First-principles data

| Compound | Space group | Case | Method | Remark | Result | experiment |
|---|---|---|---|---|---|---|
| La5Cd2Sn | I4/mcm | -2.4% biaxial strain in the (001) plane | WC | - | DOS near EF (about ±0.4 eV) 1.429 states/eV per atom | - |
| AlGa2Co3 | I4/mmm | I4/mmm order with 67% unlike pairs | SevenNet-0 (machine-learned potential) | - | mean atomic volume 12 Å³ per atom | - |
| Au2AgCsSe2 | C2/c | - | MS0 | doubtful: it includes the strain energy of another functional's geometry | total energy with respect to the C2/m configuration with 67% unlike-atom pairs 3.525 meV per atom | - |
| AlRbS2 | P4_2/m | - | DFT-PBEsol | - | mean atomic volume 37 Å³ per atom | - |
| FeBiNa2O4 | P2/m | - | mBJ | - | largest on-site spin moment 4.091 μ_B | - |
| CuCo5 | Cmmm | +2.25% biaxial strain in the (100) plane | DFT-r2SCAN | - | calculated band gap 0.0 eV | - |
| Al3Y9SO2 | P-3m1 | - | vdW-DF3-opt1 | - | mean atomic volume 22 Å³ per atom | - |
| MnPtIr2 | Pmmm | on the lattice of Co2PtMn | PBEsol+DMFT | - | largest persistent d-electron local moment in the paramagnet 0.587 μ_B; max. d-shell μ_inst 2.083 μ_B; quasi-particle mass in units of the bare band mass 1.312 | - |
| D019 SnTi3 | P6_3/mmc | +1.5% uniaxial strain along [0001], other dimensions held | DFT-r2SCAN | - | average nearest-neighbor distance 2.923 angstrom; min. Ti–1NN distance 2.915 angstrom; maximum distance from Ti to its first-shell neighbors 2.976 angstrom | - |
| Al6CuIr | P-6m2 | - | WC | - | calculated band gap 0.0 eV | - |
| SnGe2SSe2 | P3m1 | - | SOGGA11 | - | mean atomic volume 21 Å³ per atom | - |
| GaSn3 | Pm-3m | - | vdW-DF3-opt1 | - | calculated band gap 0.0 eV | - |
| RuAc2NaSe6 | Fm-3m | - | DFT (LDA) | not the ground state; doubtful | DOS near EF (about ±0.2 eV) 1.144 states/eV per atom; near-EF spin polarization 9.26 % | - |
| Cd3MgSSe3 | P3m1 | -4.5% biaxial strain in the (0001) plane, other dimensions held | vdW-DF3-opt1 | - | CBM effective mass 0.11 m_e | - |
| Mg2LuAu2Ga2 | R-3m | on the lattice of Mg2ScAu2Ga2 | DFT-r2SCAN | - | average nearest-neighbor distance 2.684 angstrom; avg. NN distance at the Lu site (14 neighbors) 3.046 angstrom | - |
| Mn3Co3Ni | I4mm | - | MACE-MPA-0 (machine-learned potential) | not the ground state | Hill-averaged shear modulus GH 82.63 GPa; Young's modulus (Voigt–Reuss–Hill average) 194.7 GPa; Hill-averaged Poisson ratio 0.178; polycrystalline P-wave velocity 4.949 km/s; transverse acoustic velocity vT in polycrystalline form 3.097 km/s; Debye temperature from elastic constants 456.3 K | - |
| AgY | Cmcm | - | SCAN+rVV10 | - | E_form -0.4 eV/atom | AgY (Pm-3m): formation enthalpy -53.6 kJ/mol |
| BeZnSeTe | P3m1 | - | SevenNet-l3i5 (machine-learned potential) | - | min. optical phonon freq. at Γ (imag. as negative) 30.62 cm⁻¹ | - |
| xenon difluoride | I4/mmm | - | DFT (LDA) | - | E_form -0.8 eV/atom | formation enthalpy -163 kJ/mol (solid, 298 K) |
| InMg5 | Amm2 | - | WC | - | DOS near EF (about ±0.2 eV) 0.433 states/eV per atom | - |
| Au4HfSc5 | P4/mmm | - | PET-OMat-S (machine-learned potential) | - | Hill-averaged shear modulus GH 33.39 GPa; Young's modulus (Voigt–Reuss–Hill average) 89.59 GPa; C11 124.8 GPa; C12 74.86 GPa; C13 83.92 GPa; C33 114.1 GPa | - |
| Ni2Ir2Ge3Si | Pm | - | DFT-PBEsol | - | E_form -0.4 eV/atom | - |
| Bi2AgAu2Ni3 | Amm2 | - | BLYP | - | DOS near EF (about ±0.2 eV) 0.555 states/eV per atom | - |
| Mn3Ag2 | I4/mmm | - | DFT-PBEsol | doubtful | E_form 0.2 eV/atom | - |